{"compound": "La2NiIrC4", "space_group": "No. 25", "method": "r²SCAN+rVV10", "volume [Å³/atom]": 14.4}
{"compound": "Ir2ZnAl", "space_group": "No. 123", "method": "r2SCAN", "volume [Å³/atom]": 13.4}
{"compound": "ScAl2", "space_group": "No. 194", "method": "r2SCAN", "volume [Å³/atom]": 18.0}
{"compound": "Li2BC", "space_group": "No. 187", "method": "r2SCAN", "volume [Å³/atom]": 10.1}
{"compound": "BaPbHf2S6", "space_group": "Pmn21", "method": "r²SCAN+rVV10", "volume [Å³/atom]": 23.6}
{"compound": "Li2Mg(CN2)2", "space_group": "P-3m1", "method": "HSE06", "volume [Å³/atom]": 10.6}
{"compound": "SrRu2", "space_group": "Fd-3m", "method": "r2SCAN", "volume [Å³/atom]": 19.4}
{"compound": "Ca2TaO4", "space_group": "Pbca", "method": "r²SCAN+rVV10", "volume [Å³/atom]": 13.2}
{"compound": "Y2Tc3Ru", "space_group": "No. 194", "method": "r2SCAN", "volume [Å³/atom]": 18.1}
{"compound": "BaAuSF", "space_group": "No. 138", "method": "r²SCAN+rVV10", "volume [Å³/atom]": 21.8}
{"compound": "α-Al2O3", "space_group": "R-3c", "measured": "volume 8.50 Å³/atom (diffraction)", "method": "HSE06", "volume [Å³/atom]": 8.5}
{"compound": "Sc3HfC2", "space_group": "No. 166", "method": "r2SCAN", "volume [Å³/atom]": 17.2}